Computed values

Within GGA-PBEsol, C (carbon) (#227) (+4.5% [001] uniaxial strain) (remark: without LO-TO splitting) is found to have a top zone-centre optical mode of 1267 1/cm. In the lab, unstrained C (diamond, Fd-3m) shows a highest zone-centre phonon of 1332 cm⁻¹ (single crystal, T2g, Raman).

HgZnSeTe (R3m) (-3% biaxial strain in the (10-10) plane) was studied in Stillinger-Weber (force field) (remark: without LO-TO splitting), where its top zone-centre optical mode equals 313 1/cm.

Within r²SCAN, zinc-blende cadmium(II) telluride (using the HgTe cell parameters) (remark: without LO-TO splitting) is found to have a top zone-centre optical mode of 132 1/cm. In the lab, unstrained CdTe (F-43m) shows a highest zone-centre phonon of 141 cm⁻¹ (Raman scattering).

Within GGA-PBEsol, delta-CuTi ([100] axis strained by +3.6%, remaining dimensions unchanged) (remark: without LO-TO splitting) is found to have a top zone-centre optical mode of 226 1/cm.

Within MACE-MPA-0 (machine-learned potential), NiAs-type SnPt (#194) (-3% [11-20] uniaxial strain) (remark: without LO-TO splitting) is found to have a top zone-centre optical mode of 162 1/cm.

Within GGA-PBEsol, an atomically thin sheet of ordered W0.5Mo0.5Se2 (remark: without LO-TO splitting) is found to have a top zone-centre optical mode of 343 1/cm.

Within MACE-MPA-0 (machine-learned potential), Al2GaInSe6 (#6) (remark: without LO-TO splitting) is found to have a top zone-centre optical mode of 393 1/cm.

δ-titanium(II) hydride (#225) (+2.4% [111] uniaxial strain) was studied in DFT-LDA (remark: without LO-TO splitting), where its top zone-centre optical mode equals 1373 1/cm.